Simulation summary

Q: What does r²SCAN give for AgOsO₃ (Fd-3m)?
A: The largest atomic magnetic moment is 1.08 Bohr magnetons, the saturation magnetic polarisation J_s is 0.00 T, the magnitude of the spin polarisation of the Fermi-level density of states is 0.0 % and the ferromagnetic stabilization energy relative to the lowest competing magnetic order is -162 meV per magnetic atom.

Task: estimate the r2SCAN+rVV10 result for Na₃ReO₂N₂ (Fmm2).
Answer: formation energy per atom -1.19 eV/atom

Q: What does the Bethe-Salpeter equation for an X-ray absorption spectrum (on r2SCAN's bands) give for nitrosonium tetrafluoroborate ((NO)(BF₄)) (C2)?
A: The BSE-calculated cross-section σ at the first peak of the nitrogen K-edge NEXAFS spectrum is 10.481 Mb.

Q: What does GGA-PBEsol give for titanium(III) oxide (Ti₂O₃) (Pbcn)?
A: The volume per atom is 9.9 A^3/atom.
In the lab, Ti2O3 (R-3c) shows a volume of 10.53 Å³/atom (diffraction).

Q: What does PBEsol, for the best-conducting or the mean polarisation give for NaSrAu₂ (Fm-3m) (wavelength: 633, thickness: 10) (remark: above a zero of ε1 at 1.63 eV that is too damped to count)?
A: The lowest plasmon energy for the electric field along the most conductive direction or averaged over directions is 3.69 eV.

Task: estimate the r²SCAN result for IrSn2 (Fm-3m).
Answer: volume per atom 21.5 A^3/atom
In experiments on it, the volume is 21.22 Å³/atom (diffraction).

Task: estimate the r2SCAN+rVV10 result for NaHF2 (R-3m).
Answer: total magnetic moment per atom 0.00 μ_B/atom

Task: estimate the r2SCAN+rVV10 result for Ca₃H₄(CN₂) (R-3m).
Answer: volume per atom 13.6 A^3/atom

Task: estimate the r²SCAN result for KLi₅Sb₂ (R-3m).
Answer: density 3.00 g/cc, formation energy with respect to competing phases 34 meV atom⁻¹ and cohesive energy E_c 2.42 eV/atom

Task: estimate the r2SCAN+rVV10 result for CaSbO₂I (I4mm).
Answer: total magnetic moment per atom 0.00 μ_B/atom

Q: What does HSE give for YCd₂GaS₄ (P-3m1)?
A: The total magnetic moment per atom is 0.00 μ_B/atom.

Task: estimate the linear response in r2SCAN result for Nb6SnSb (Pm-3).
Answer: electron-phonon coupling constant 1.37

Q: What does r²SCAN give for KLi2ThP2 (R-3m)?
A: The calculated E_gap is 0.00 eV.

Q: What does r²SCAN give for Cs₃SbBr₆ (Fm-3m) (element: Sb)?
A: The difference between the highest and lowest ¹²¹Sb site isomer shifts is 0.00 mm/s and the ¹²¹Sb quadrupole coupling constant is 0.00 mm/s.

Task: estimate the DD-r2SCANH with spin-orbit coupling result for magnesium metagermanate (MgGeO₃) (C2/m).
Answer: lowest direct band-to-band transition energy minus band gap in DD-r2SCANH 0.00 eV

Q: What does r2SCAN+D4 give for LuBi₃O₄Cl₄ (Amm2)?
A: The volume per atom is 18.4 A^3/atom.